Simulation summary

Within PET-OMAD-S (machine-learned potential), Mg2B (space group C2/m) is found to have a volume of 16 Å³/atom.
Within MACE-MPA-0 (machine-learned potential), In<sub>2</sub>Sn<sub>2</sub>BiSb (space group Pm, monoclinic) is found to have a volume of 31 Å³/atom.
Within rev-vdW-DF2, SrAs2F8 (space group C2/m) is found to have a volume of 15 Å³/atom.
Within PBEsol, Fe2Co2SiGe (space group Pmn21) is found to have a volume of 11 Å³/atom.
barium monosulfide (BaS) (space group P6<sub>3</sub>/mmc, hexagonal) was studied in r2SCAN, where its volume equals 33 Å³/atom. Experiment gives BaS (Fm-3m) a volume of 32.58 Å³/atom (diffraction).
YSc<sub>2</sub>Hf<sub>3</sub>N<sub>6</sub> (space group C2/m, monoclinic) was studied in r2SCAN, where its volume equals 12 Å³/atom.
CaMgIn (space group Pnma) was studied in PET-OMat-S (machine-learned potential), where its volume equals 28 Å³/atom.
Sm<sub>2</sub>Mo<sub>2</sub>C<sub>3</sub> (space group C2/m, monoclinic) was studied in PET-OMat-S (machine-learned potential), where its volume equals 16 Å³/atom.
CrPd<sub>4</sub>Au<sub>4</sub> (space group I4/mmm, tetragonal) was studied in PBEsol (remark: not the ground state), where its volume equals 15 Å³/atom.
Within EAM (force field), CoPt (space group P-3m1, trigonal) is found to have a volume of 13 Å³/atom. In the lab, CoPt (P4/mmm) shows a volume of 13.34 Å³/atom (diffraction).
Ta<sub>2</sub>Mo<sub>2</sub>C<sub>3</sub> (space group C2/m, monoclinic) was studied in r2SCAN+SOC, where its volume equals 12 Å³/atom.
Within PET-OMat-S (machine-learned potential), Sr<sub>2</sub>Pd<sub>4</sub>P<sub>3</sub> (space group I-4m2, tetragonal) is found to have a volume of 19 Å³/atom.